Within r²SCAN+rVV10, Zn₂GeTe₄ (space group I4̄2m) is found to have a highest mode slope of 3.5 cm-1/GPa, a highest mode Gruneisen parameter of 0.53, a least Gruneisen parameter of modes from 50 cm-1 of -0.1 and a bulk modulus of 34 GPa.
Sr₂MnSi₂O₇ melilite was studied in r²SCAN+U, where its highest mode slope equals 8.3 cm-1/GPa, its highest mode Gruneisen parameter equals 0.74, its least Gruneisen parameter of modes from 50 cm-1 equals 0.2 and its bulk modulus equals 91 GPa.
Gd₇YO₁₂ (space group I2₁2₁2₁) was studied in r2SCAN meta-GGA, where its highest mode slope equals 5.3 cm-1/GPa, its highest mode Gruneisen parameter equals 1.34, its least Gruneisen parameter of modes from 50 cm-1 equals -1.0 and its bulk modulus equals 143 GPa.
In the lab, C (diamond) shows a bulk modulus of 443 GPa (isothermal). C (space group R3̄m) was studied in r²SCAN+rVV10, where its highest mode slope equals 4.2 cm-1/GPa, its highest mode Gruneisen parameter equals 0.10, its least Gruneisen parameter of modes from 50 cm-1 equals -0.02 and its bulk modulus equals 37 GPa.
Within r2SCAN meta-GGA, Ho6Zn23 (space group Fm-3m) is found to have a highest mode slope of 4.8 cm-1/GPa, a highest mode Gruneisen parameter of 1.80, a least Gruneisen parameter of modes from 50 cm-1 of 1.5 and a bulk modulus of 87 GPa.
BaPd2P2 (space group P4/mmm) was studied in r2SCAN meta-GGA, where its highest mode slope equals -1.3 cm-1/GPa, its highest mode Gruneisen parameter equals -0.24, its least Gruneisen parameter of modes from 50 cm-1 equals -0.24 and its bulk modulus equals 66 GPa.
Within r2SCAN meta-GGA, SnB₅O₇F₃ (space group Cmc2₁) is found to have a highest mode slope of 1.4 cm-1/GPa, a highest mode Gruneisen parameter of 0.03 and a bulk modulus of 37 GPa.
Measurements on Cu2O(SeO3) (cubic, P213) find a bulk modulus of 74.8 GPa (quoted from earlier high-pressure experiment). Within r2SCAN meta-GGA, Cu₂O(SeO₃) (space group P2₁/c) is found to have a highest mode slope of 0.9 cm-1/GPa, a highest mode Gruneisen parameter of 0.07, a least Gruneisen parameter of modes from 50 cm-1 of -0.3 and a bulk modulus of 58 GPa.